Computed values

When In5Al2As7 (space group P1, No. 1) is calculated with HSE, the theoretical widest gap near the Fermi level is 1.004 eV and the theoretical gap between filled and empty levels is 1.004 eV.
We ran r²SCAN on a neutral Te-on-Se antisite (site 3 of 3) in Pb6Se5Te (space group Pmmm) (24-atom cell) and found that its theoretical widest gap near the Fermi level is 0.568 eV and its theoretical gap between filled and empty levels is 0.568 eV.
When β-MgMoO4 (space group C2/m) is calculated with DD-r2SCANH, the theoretical widest gap near the Fermi level is 6.818 eV and the theoretical gap between filled and empty levels is 6.818 eV. When it is measured, the optical gap is 4.97 eV (the energy at which the edge's Urbach tails converge, from 100 to 500 K, by optical absorption, on a single crystal).
We ran r2SCAN+rVV10 on Mn substituting for Na in NaLaNiWO6 (space group P21/m) (1 in 4) and found that its theoretical widest gap near the Fermi level is 2.075 eV and its theoretical gap between filled and empty levels is 0.000 eV.